Computed values

| formula | symmetry | case | lab value | functional | remark | result |
|---|---|---|---|---|---|---|
| AuO$_2$F$_6$ | #2 | at 2 GPa | AuO2F6 (P-1): a = 4.935, b = 4.98, c = 5.013 Å (single crystal, 151 K, single-crystal X-ray diffraction, on the paper's own axes) | r²SCAN+D3(BJ) | - | unit-cell parameter a 4.828 Å; b-axis length 4.902 Å; c-axis length 4.940 Å; crystallographic density D$_x$ 5.245 g/cm3; nearest-neighbor distance averaged over all atoms 1.734 Å; minimum distance from O to its nearest neighbors 1.134 Å |
| LiRuCl6 | P-1 | - | - | PBEsol | doubtful: the gap is so narrow that the bands may be inverted | harmonic average of the effective mass of holes over crystal directions 1.538 mₑ |
| MnPtCu2 | I4/mmm | - | - | PBEsol | - | net spin moment 1.0 μ_B/atom |
| AgCu | #166 | - | - | HSE06 | without LO-TO splitting | highest Γ-point phonon frequency 198 1/cm |